HSE06 predicts that cubic MgHfIrZn [F-43m, #216] has a calculated band gap of 0.00 eV.

rev-vdW-DF2 gives SnSe [Fmm2] (at 2 GPa) a calculated band gap of 0.00 eV. In the lab, SnSe (orthorhombic (GeS-type, Pnma)) at ambient pressure shows a band gap of 0.99 eV (single crystal, 20 K, x-polarised optical absorption).